Simulation summary

At the r2SCANh level, LiNbO2 (space group P63/mmc) (-1% uniaxial strain along [11-20]) shows a calculated band gap of 2.32 eV.

According to HSE, Ga2InSb2 (space group P-3m1) has a formation energy of -0.01 eV per atom.

According to rigid-ion Morse (force field), Sc$_4$TiO$_8$ (space group No. 12) ((010) plane strained biaxially by +1.5%, remaining dimensions unchanged) (remark: doubtful: it relaxed to a cell whose proportions differ from the given one's by over 8%) has an energy relative to the unstrained structure of 5.788 meV per atom and a ⟨σ$_∥$⟩ (tension positive) of 4.573 GPa.

At the GGA-PBEsol level, Y$_2$CoCuC (space group No. 123) shows a density of states N(E) averaged over approximately E$_F$ ± 0.2 eV of 0.384 states/eV per atom, a G$_H$ of 61.30 GPa, an E$_{Hill}$ of 156.8 GPa, a C11 of 235.1 GPa, a C12 of 41.59 GPa and a C13 of 41.41 GPa.

At the PET-OMat-S (machine-learned potential) level, MgCd$_3$Rh$_4$Ge$_2$ (space group No. 8) shows a G$_H$ of 36.52 GPa, an E$_{Hill}$ of 97.67 GPa, a max. Γ phonon freq. (computed cell) of 308.7 cm^-1, an energy relative to the composition-weighted average of Mg$_2$Rh$_2$Ge and Cd$_2$Rh$_2$Ge in their Immm forms of -0.589 meV per atom, a Poisson's ratio from the Hill-averaged bulk and shear moduli of 0.337 and a longitudinal wave velocity of the polycrystalline aggregate of 4.198 km s⁻¹.

According to GGA-PBEsol, cadmium oxide (space group No. 87) (+3.6% axial strain along [100] at fixed cross-section) has a lowest zone-center optical phonon frequency (negative if imaginary) of 45.28 cm^-1.

According to rev-vdW-DF2, Pd$_3$Zn (space group No. 47) (remark: doubtful: the average over energy may be far from the value at the Fermi level itself, and can even change the other way) has a density of states N(E) averaged over approximately E$_F$ ± 0.2 eV of 1.004 states/eV per atom.

At the vdW-DF3-opt1 level, In$_3$Sn$_2$GeSb$_3$ (space group No. 146) shows a formation energy of 0.00 eV per atom.

According to PET-MAD-S 1.6 (machine-learned potential), lithium bromide (space group No. 136) has a volume of 25.9 Å³/atom. When LiBr (Fm-3m) is measured, the volume is 20.81 Å³/atom (diffraction).

At the GGA-PBEsol level, L12 CrPd$_3$ shows a volume of 14.2 Å³/atom.

At the r²SCAN level, BaZnNiGa (space group No. 160) shows a formation energy of -0.30 eV per atom.

According to GGA-PBEsol, vacancy-ordered double perovskite rubidium hexachlorostannate has a lowest zone-center optical phonon frequency (negative if imaginary) of 18.77 cm^-1, an average ε$_∞$ of 2.964, an isotropically averaged refractive index n(λ → ∞) of 1.722 and a double refraction (n$_e$ − n$_o$) of 0.000. Measurements on it find a refractive index of 1.658 (at 589 nm).